Calculated properties

formula, symmetry, experiment, functional, volume [Å3/atom]
vanadium diantimonide, #70, "VSb2 (I4/mcm): volume = 20.18 Å³/atom (293 K, diffraction)", r2SCAN, 21
Ag₄AuTe₅, #87, -, r²SCAN+rVV10, 24
Ba4Fe3Se10, P21/c, -, r²SCAN+rVV10, 27
As₂BaSc₂, #139, -, r²SCAN+rVV10, 27
BrCeFI, #160, -, r²SCAN+rVV10, 28
Ba₂Rh₂Zn, #71, -, r2SCAN, 25
CrK₄Np₃S₈, #166, -, r²SCAN+rVV10, 25
CuFeMnO₄, #91, -, r²SCAN+U, 10
ordered TiIn₀.₂Al₀.₈, #123, -, r2SCAN, 17
Au₃Ca₇, #61, volume = 31.17 Å³/atom (diffraction), r2SCAN, 31
MgCu2-type Ni₂Sc, -, volume = 13.72 Å³/atom (diffraction), r2SCAN, 13
CoNiCuAl, F-43m, -, r2SCAN, 11
Ni₃Zn₅, #65, -, r2SCAN, 12
As₄Rh, #14, -, r2SCAN, 19
AlRuSc, #74, -, r2SCAN, 17
BaCa2PbI8, P2/m, -, r²SCAN+rVV10, 44
C₃Mo₄Ni₃Sc₂, #15, -, r2SCAN, 13
LaAu2Al4, Pnma, -, r2SCAN, 19
CaCs₄F₁₂Hg₃, #229, -, r2SCAN, 19
Ca₂MgNi₉, #166, -, r2SCAN, 14
Fe2Rh3Pt3, Pmmm, -, r2SCAN, 14
C10H7N5O2, Cc, "volume = 10.81 Å³/atom (293 K, diffraction)", r²SCAN+rVV10, 10
InRhTm, #189, volume = 20.44 Å³/atom (diffraction), r2SCAN, 20
BaCoF₇Mg, #14, -, r²SCAN+U, 13